First-principles data

MgSiO₃ (C2/m, #12) was studied in rigid-ion Morse (force field) (remark: without LO-TO splitting), where its top zone-centre optical mode equals 983 cm⁻¹. Experiment gives MgSiO3 (R-3) a highest zone-centre phonon of 802 cm⁻¹ (powder, 293 K, Raman spectroscopy).

Ge₃SiO₈ (C2/m, #12) (-1.6% [100] uniaxial strain) was studied in PBEsol+D3, where its volume equals 9.1 Å^3/atom.

Within GGA-PBE, ZrSi (Cmmm, #65) is found to have an electronic density of states near the Fermi level (within about 0.2 eV) of 0.475 states/eV per atom.

MgZn4O5 (Cm) (-0.5% biaxial strain in the (100) plane) was studied in rigid-ion Morse (force field), where its volume equals 11.7 Å^3/atom.

Within PET-OMAD-S+D3(BJ) (machine-learned potential), PbCsI₃ (Pnma, #62) is found to have a volume of 40.2 Å^3/atom. Measurements on PbCsI3 (Pnma) find a volume of 47.46 Å³/atom (295 K, diffraction).

Al₈In₂Mn₂Er (Cmcm, #63) was studied in GGA-PBE, where its volume equals 17.2 Å^3/atom.

Within PET-MAD-S 1.6 (machine-learned potential), NaNbS2 (P63/mmc) (-1.2% biaxial strain in the (10-10) plane) is found to have an energy difference ΔE with respect to the unstrained lattice of 2.584 meV/atom and an average in-plane normal stress (+ tensile, − compressive) of -1.974 GPa.

SnSi₃ (R3m, #160) was studied in LDA (remark: doubtful: the gap is so narrow that the bands may be crossed or inverted), where its calculated minimum vertical band gap equals 0.312 eV.

Within LDA, Ti₂ZrHfO₈ (P422, #89) (remark: doubtful: it includes the strain energy of another functional's geometry) is found to have a formation enthalpy of -3.65 eV per atom.

Ag₅FBr₄ (I4/mmm, #139) was studied in r²SCAN, where its calculated VBM–CBM gap equals 0.61 eV.

Within PBE+D3(BJ), SnTiS₃Se (P3m1, #156) is found to have a volume of 21.3 Å^3/atom.

Within GLLB-SC, Sn₃S₅Se (P3m1, #156) ((0001) in-plane biaxial strain of +1.5%, no out-of-plane cell relaxation) is found to have a calculated minimum vertical band gap of 2.044 eV.

TiPbBa₂O₆ (P4mm, #99) was studied in GGA-PBE, where its G_Hill equals 63.53 GPa, its Young's modulus (Voigt–Reuss–Hill average) equals 158.1 GPa, its stiffness matrix element C11 equals 228.2 GPa, its stiffness matrix element C12 equals 70.25 GPa and its stiffness matrix element C13 equals 62.17 GPa.

A freestanding sheet of SnSSe (in-plane strain: -2%, biaxial) was studied in HSE06@PBE, where its calculated VBM–CBM gap equals 1.51 eV.

GeSc₂S₂Te₂ (I4̄m2, #119) was studied in GGA-PBE (remark: doubtful: the gap is so narrow that the bands may be crossed or inverted), where its calculated VBM–CBM gap equals 0.05 eV.

Within PET-OMat-S (machine-learned potential), CrTeO₆ (P4mm, #99) is found to have a B0 of 122 GPa.

AlGaIn₂O₆ (Cm, #8) ((001) in-plane biaxial strain of +4.5%, no out-of-plane cell relaxation) was studied in GGA-PBEsol, where its orientationally averaged effective hole mass (harmonic average) equals 3.617 m_0, its energy difference ΔE with respect to the unstrained lattice equals 41.54 meV/atom and its average in-plane normal stress (+ tensile, − compressive) equals 11.45 GPa.

LiNbO3 (Pna21) (+2.4% biaxial strain in the (001) plane) was studied in rSCAN (remark: doubtful: it includes the strain energy of another functional's geometry), where its energy difference ΔE with respect to the unstrained lattice equals 8.023 meV/atom.

Within HSE06@PBE, ZrHf₂O₆ (P3̄m1, #164) (at p = 5 GPa) is found to have a calculated VBM–CBM gap of 5.58 eV.

Au₃RbSe₂ (P3̄m1, #164) (under biaxial strain of +1.2% in the (0001) plane) was studied in GGA-PBEsol, where its lattice parameter a equals 6.085 angstrom, its c equals 5.267 angstrom, its density equals 8.203 g/cm^3, its average nearest-neighbour interatomic distance equals 2.650 angstrom, its distance from selenium to the closest atom in its first coordination shell equals 2.454 angstrom and its maximum distance from Se to its first-shell neighbors equals 2.454 angstrom. As measured, unstrained Au3RbSe2 (P-3m1) has a = 6.112 Å (single crystal, single-crystal diffraction).

MgGeO2 (P4/nmm) was studied in HSE06@PBE, where its calculated minimum vertical band gap equals 2.390 eV.

simple cubic Sb (at p = 4 GPa) was studied in GGA-PBE, where its mean magnitude of the group velocity on the Fermi surface equals 16.37 10⁵ m/s.

Within GGA-PBEsol, Al₃In₃Ag₂Co₂ (Pm, #6) (under biaxial strain of -1.5% in the (001) plane) is found to have an average in-plane normal stress (+ tensile, − compressive) of -2.217 GPa.

Within PET-OMat-S+D3(BJ) (machine-learned potential), rutile GeO₂ (P4₂/mnm, #136) (+2% [001] uniaxial strain) is found to have an energy difference ΔE with respect to the unstrained lattice of 4.553 meV/atom and an axial stress under uniaxial loading (tensile positive) of 7.457 GPa.